Within PET-OMAD-S (machine-learned potential), rhombohedral ordered AlAs₀.₆Sb₀.₄ in R3m, no. 160 is found to have an elastic stiffness constant C44 of 29.68 GPa, a Poisson's ratio (Voigt–Reuss–Hill average) of 0.269, a theoretical Vickers hardness (Hv, empirical model) of 4.838 GPa, a polycrystalline longitudinal elastic wave velocity vl of 5.062 km s⁻¹, a transverse acoustic velocity vT in polycrystalline form of 2.844 km s⁻¹ and a Debye temperature ΘD from the average sound velocity of 321.0 K.

When unstrained ZnSnP2 (chalcopyrite, I-42d) is measured, the band gap is 1.6 eV. Within HSE, chalcopyrite ZnSnP2 in I-42d (+0.8% biaxial strain in the (100) plane) is found to have a calculated Eg (direct) of 1.573 eV.

Nb2RuCo in P4/mmm was studied in HSE, where its D(E) averaged from about 0.2 eV below to about 0.2 eV above EF equals 0.981 states/eV per atom and its ⟨vF⟩ equals 4.873 10⁵ m/s.

MgCdHg2Te4 in Pm was studied in r²SCAN, where its calculated bandgap energy equals 0.70 eV.

rhombohedral AlCdPSe in R3m, no. 160 was studied in r²SCAN, where its calculated Eg (direct) equals 1.963 eV.

tetragonal Al₃CoPt₂ in P4/mmm, no. 123 (ε_[110] = +1.5%, uniaxial) was studied in r²SCAN, where its average transverse strain equals -0.509 %.

Measurements on Al2O3 (corundum, R-3c) at ambient pressure find a thermal conductivity of 0.3 W/(cm K) (in the basal plane, 298 K). Measurements on Al2O3 (sapphire, R-3c) at ambient pressure find a thermal conductivity of 35 W/(m K) (single crystal, along c, 311 K, high vacuum apparatus). Measurements on Al2O3 (α, R-3c) at ambient pressure find a thermal conductivity of 35 W/(m K) (ceramic, 273 K). hexagonal alumina (Al₂O₃) in P6₃/mmc, no. 194 (under 12 GPa pressure) was studied in r²SCAN, where its lowest q = 0 optical phonon frequency ν_opt (minus sign if imaginary) equals 160.3 cm-1, its mean phonon thermal conductivity κph at a temperature of 300 K equals 26.86 W/m·K, its 300 K lattice thermal conductivity (LTC) transverse to the c axis equals 26.51 W/m·K, its c-axis lattice thermal conductivity at 300 K equals 27.59 W/m·K and its isotopically pure lattice thermal conductivity κ_pure at 300 K, averaged over x, y and z equals 26.89 W/m·K.

B3 beryllium telluride (sheared by +3.38% between the [110] and [001] axes) was studied in r²SCAN, where its lowest q = 0 optical phonon frequency ν_opt (minus sign if imaginary) equals 443.9 cm-1, its mean phonon thermal conductivity κph at a temperature of 300 K equals 73.11 W/m·K and its isotopically pure lattice thermal conductivity κ_pure at 300 K, averaged over x, y and z equals 135.6 W/m·K.

hexagonal Sn₃Ga₂Ba in P6/mmm, no. 191 was studied in r²SCAN, where its V/N equals 28.2 Å^3/atom.

Experiment gives CaF2 (Pnma) a bulk modulus of 74 GPa (α-PbCl2 type, high-pressure phase, extrapolated to zero pressure). CaF2 in Pnma was studied in PET-OMAD-S (machine-learned potential), where its B0 equals 76 GPa.

Within PET-OMAD-S (machine-learned potential), M-YTaO4 in C2/c (+3% uniaxial strain along [100], other dimensions held) is found to have a lowest q = 0 optical phonon frequency ν_opt (minus sign if imaginary) of 102.3 cm-1.

Within GGA-PBEsol, tetragonal AuNb in P4/nmm, no. 129 is found to have a D(E) averaged from about 0.2 eV below to about 0.2 eV above EF of 0.805 states/eV per atom, a ⟨vF⟩ of 5.074 10⁵ m/s, an elastic stiffness constant C11 of 252.4 GPa, an elastic stiffness constant C12 of 136.6 GPa, an elastic stiffness constant C13 of 160.7 GPa and an elastic stiffness constant C33 of 266.1 GPa.

Within GGA-PBEsol, hexagonal ZnN₂ in P6/mmm, no. 191 is found to have a ΔEf of 0.28 eV per atom.

tetragonal SrPt₂GeAl in I4̄m2, no. 119 was studied in HSE, where its V/N equals 20.0 Å^3/atom.

Within r²SCAN, orthorhombic ordered Sr₀.₇₅Ca₀.₂₅S in Cmmm, no. 65 is found to have a V/N of 26.5 Å^3/atom.

monoclinic InSc₂N₃ in P2/m, no. 10 was studied in LDA, where its V/N equals 11.3 Å^3/atom.

Within HSE, monoclinic InKSTe in Cc, no. 9 is found to have a V/N of 35.0 Å^3/atom.

Within HSE, cubic AlCuNiZr in F4̄3m, no. 216 (remark: without LO-TO splitting) is found to have a highest-frequency Γ mode without LO–TO splitting of 274 cm-1.

In experiments on ZnP2 (P43212), a = 5.08, c = 18.69 Å (primitive tetragonal, X-ray diffraction) and the density is 3.51 g/cm³ (tetragonal). red zinc diphosphide was studied in r²SCAN, where its a equals 5.059 Å, its cell length c equals 18.44 Å, its D_calc equals 3.585 g/cm^3, its average nearest-neighbor distance equals 2.232 Å, its min. Zn–1NN distance equals 2.349 Å and its longest center-to-vertex distance in the Zn coordination polyhedron equals 2.399 Å.

Within HSE, monoclinic Pt₂Te₂SeS in Pm, no. 6 is found to have a calculated bandgap energy of 0.00 eV.

HfTe2 in P63mc was studied in LDA, where its ΔEf equals -0.81 eV per atom.

Within optB88-vdW, BaRhGa3 in I4mm is found to have a D(E) averaged from about 0.2 eV below to about 0.2 eV above EF of 0.609 states/eV per atom.

hexagonal Ca₂NI in P6₃/mmc, no. 194 (under 0.5 GPa pressure) was studied in SevenNet-0 (machine-learned potential), where its V/N equals 23.1 Å^3/atom.

Within r²SCAN, Tl2NiBr5 in I4mm (remark: doubtful) is found to have a harmonic average of the effective mass of holes over crystal directions of 1.080 m_e.

Within r2SCAN+D3(BJ), cubic InPdRuMg in F4̄3m, no. 216 (biaxial ε∥ = -0.8%, (111) plane) is found to have a V/N of 15.5 Å^3/atom.

antiperovskite Mg3NAs in Pm-3m was studied in PET-MAD-S 1.6 (machine-learned potential), where its V/N equals 14.8 Å^3/atom.

Within LAK, tetragonal TiW₂B₂ in P4/mbm, no. 127 is found to have a ΔEf of -0.55 eV per atom.

tetragonal Ru₂CaGeAs in I4mm, no. 107 was studied in HSE, where its V/N equals 17.8 Å^3/atom.

Within WC, trigonal BiSnIn₂Cu in P3m1, no. 156 is found to have a calculated bandgap energy of 0.00 eV.

Within r²SCAN, tetragonal Al₄PAs₂Sb in I4̄2m, no. 121 ([100] axis strained by +3%, remaining dimensions unchanged) is found to have an average nearest-neighbor distance of 2.461 Å, a min. P–1NN distance of 2.407 Å and a longest center-to-vertex distance in the P coordination polyhedron of 2.407 Å.

tetragonal Ga₂TiIn in P4/mmm, no. 123 was studied in HSE03, where its calculated bandgap energy equals 0.00 eV.

orthorhombic SnHf₃O₈ in Immm, no. 71 was studied in GGA-PBEsol, where its lowest q = 0 optical phonon frequency ν_opt (minus sign if imaginary) equals 56.09 cm-1, its average ε∞ equals 4.708 and its long-wavelength refractive index n∞ averaged over polarisation directions equals 2.170.